r2SCAN run on CdSe [Fm-3m], Br substituting for Se, 1 in 16 finished: cell length a = 5.703 Å, average nearest-neighbor distance at the 6-coordinate dopant site = 2.965 Å, volume change per atom = 0.951 %
optB88-vdW run on BaAgHgGa3 [P6_3/mmc] finished: DOS near E_F (about ±0.4 eV) = 0.363 states/eV per atom
r2SCAN run on zinc tin trioxide (ZnSnO3) [Pnc2], (010) surface plane, thickness t = 3.9 Å finished: calculated min. direct gap = 1.257 eV; vs experimental value: bulk ZnSnO3 (R-3): band gap = 3.7 eV (powder, optical absorption)
OFR2 run on Ta2Au [Fmmm], Zr replacing Ta (Zr_Ta), dopant: Zr, 5.56% finished: DOS near E_F (about ±0.4 eV) = 0.676 states/eV per atom
PET-OMAD-S (machine-learned potential) run on BaIn3Bi [I4mm] finished: softest optical mode frequency at q = 0 (negative if unstable) = 19.94 1/cm
r2SCAN+D3(BJ)-ATM run on NbRuP [Pnma] finished: heat of formation = -1.0 eV/atom
r2SCAN run on rock-salt ScN [Fm-3m], neutral N vacancy, 32-atom cell finished: average outward displacement of the defect's nearest neighbors = 0.073 Å, largest atomic shift in the host crystal = 0.073 Å
r2SCAN run on Cs5AuAs2 [R-3m], Zn replacing Au (Zn_Au), 1 of 4 replaced (remark: doubtful) finished: ΔE_sub = 1.1 eV